{"formula": "Hf2NbO6", "sg": "P-3m1, no. 164", "xc": "PBE", "remark": "doubtful: it includes the strain energy of another functional's geometry", "formation energy [eV/atom]": -3.03}
{"formula": "PbGeO2", "sg": "Cm", "case": "at 0.5 GPa", "xc": "LDA", "mean electron effective mass [m_e]": 0.46}
{"formula": "NASICON-type O12P3RbSn2", "case": "+1.6% strain along [0001], no Poisson relaxation", "xc": "PBEsol", "mean electron effective mass [m_e]": 0.51}
{"formula": "Ge3S2Se", "sg": "Immm, no. 71", "xc": "PBEsol", "remark": "without LO-TO splitting", "highest zone-center phonon frequency [cm-1]": 212}
{"formula": "Ni3Ag3Sn2", "sg": "Pmm2", "xc": "PBEsol", "density of states within about 0.2 eV of the Fermi level [states/eV per atom]": 0.577}
{"formula": "ordered Si0.5Ge0.5", "sg": "C2/c, no. 15", "xc": "WC", "calculated band gap [eV]": 0.52, "measured": "Si0.5Ge0.5 (alloy, amorphous): optical gap 1.45 eV (film, hydrogenated a-Si,Ge:H, about 50 at.% Ge, glow discharge, Tauc plot)"}
{"formula": "Mg2HgSeTe2", "sg": "P3m1", "xc": "PBEsol", "calculated band gap [eV]": 0.61}
{"formula": "C2CrV2", "sg": "P4/mbm, no. 127", "xc": "PBE", "largest spin moment on one atom [μB]": 0.000}
{"formula": "NbSi2Zr", "sg": "P21/m, no. 11", "xc": "PET-OMat-S (machine-learned potential)", "volume [Å³/atom]": 16.6}
{"formula": "KNaS", "sg": "Pnma, no. 62", "xc": "PBEsol", "static dielectric constant": 8.4}
{"formula": "ordered Ba0.5Ca0.5ZrO3", "sg": "P4/mmm, no. 123", "case": "lattice parameters set to SrCaZr2O6 values", "xc": "PBEsol", "remark": "doubtful", "hole mass (harmonic mean over directions) [m_e]": 1.186}
{"formula": "CsKSnCl6", "sg": "F-43m", "case": "-1.6% uniaxial strain along [001]", "xc": "WC", "mean electron effective mass [m_e]": 0.60}
{"formula": "luzonite Ga0.75Al0.25As", "sg": "P-43m, no. 215", "case": "-1.2% isotropic strain within the (001) plane", "xc": "r2SCAN", "mean electron effective mass [m_e]": 0.09}
{"formula": "Sc3YIn2Ga3P9", "sg": "P31m", "xc": "MACE-MPA-0 (machine-learned potential)", "formation energy [eV/atom]": -0.58}
{"formula": "Bi4S3Te3", "case": "sheet", "xc": "LDA", "remark": "doubtful", "electron affinity [eV]": 4.57}
{"formula": "Ba2LaO6Ta", "sg": "R-3, no. 148", "case": "+1% isotropic strain within the (0001) plane", "xc": "PBEsol", "calculated smallest direct gap [eV]": 3.715}
{"formula": "tetragonal O2Zr", "case": "uniaxially strained by -1% along [110]", "xc": "PBEsol", "remark": "without LO-TO splitting", "highest zone-center phonon frequency [cm-1]": 646, "measured": "unstrained O2Zr (tetragonal, P42/nmc): highest zone-centre phonon 648 cm⁻¹ (powder, Raman spectroscopy)"}
{"formula": "ordered Zr0.5Ti0.5H2", "sg": "C2/m, no. 12", "case": "-3% isotropic strain within the (001) plane", "xc": "RPBE", "density of states at the Fermi level [states/eV per atom]": 0.307}
{"formula": "GeC7", "sg": "P-43m", "xc": "GFN1-xTB (tight binding)", "volume [Å³/atom]": 7.1}
{"formula": "CuO2Rb3", "sg": "R-3c, no. 167", "case": "shear strain of +1.5% between the [0001] and [11-20] directions", "xc": "PBE", "mean distance to the nearest neighbour [Å]": 2.362, "shortest distance from Cu to its first shell of neighbours [Å]": 1.820, "longest distance from Cu to its first shell of neighbours [Å]": 1.820}
{"formula": "CdSe4Y2", "sg": "Fd-3m, no. 227", "case": "at a pressure of 2 GPa", "xc": "TASK", "mean electron effective mass [m_e]": 0.23}
{"formula": "In4Se3S", "sg": "P-6m2", "xc": "r2SCAN+D3(BJ)", "mean electron effective mass [m_e]": 0.13}
{"formula": "layered perovskite O4RuSr2", "sg": "I4/mmm, no. 139", "case": "uniaxially strained by +2% along [100]", "xc": "PET-OMat-S (machine-learned potential)", "volume [Å³/atom]": 14.1, "measured": "unstrained O4RuSr2 (I4/mmm): volume 13.60 Å³/atom (diffraction)"}
{"formula": "diamond (C)", "xc": "AM05", "calculated smallest direct gap [eV]": 5.548, "measured": "smallest direct gap 7.4 eV (diamond, 298 K)"}
{"formula": "CoFe2Rh", "sg": "Cmmm, no. 65", "xc": "r2SCAN+rVV10", "density of states within about 0.2 eV of the Fermi level [states/eV per atom]": 0.646, "spin polarisation near the Fermi level [%]": -62.81, "largest spin moment on one atom [μB]": 3.164}
{"formula": "GaTe", "sg": "Pm-3m, no. 221", "xc": "PBE", "density [g/cm³]": 6.482, "mean distance to the nearest neighbour [Å]": 3.202, "lattice constant a [Å]": 3.697, "mean distance from the Ga site to its 8 nearest neighbours [Å]": 3.202, "measured": "GaTe (monoclinic, C2/m): density 5.44 g/cm³"}
{"formula": "Mo3P4V", "sg": "Pmm2, no. 25", "case": "uniaxially strained by +3% along [001]", "xc": "PBE", "lattice constant a [Å]": 3.197, "lattice constant b [Å]": 6.323, "lattice constant c [Å]": 5.743, "density [g/cm³]": 6.617, "mean distance to the nearest neighbour [Å]": 2.442, "shortest distance from P to its first shell of neighbours [Å]": 2.424}
{"formula": "Pd8PI", "sg": "P-4", "xc": "LDA", "remark": "doubtful: it includes the strain energy of another functional's geometry", "formation energy [eV/atom]": -0.15}
{"formula": "FeMnTi2", "sg": "P4/mmm, no. 123", "case": "+1.5% isotropic strain within the (001) plane", "xc": "PBE", "net magnetic moment [μB/atom]": 0.14}
{"formula": "CaCrF6Li", "sg": "P-31c, no. 163", "case": "FM ordering", "xc": "PBEsol", "net magnetic moment [μB/atom]": 0.33}
{"formula": "CoPt3Ge2Si2", "sg": "Pm", "case": "on the lattice of CoNi3Ge2Si2", "xc": "PBE", "mean distance to the nearest neighbour [Å]": 2.302, "mean distance from the Pt site to its 10 nearest neighbours [Å]": 2.565}
{"formula": "Ni3Pt", "sg": "Fm-3m, no. 225", "xc": "r2SCAN", "density of states within about 0.2 eV of the Fermi level [states/eV per atom]": 1.098, "mean Fermi velocity [10⁵ m/s]": 3.260, "spin polarisation near the Fermi level [%]": -71.80, "largest spin moment on one atom [μB]": 0.771}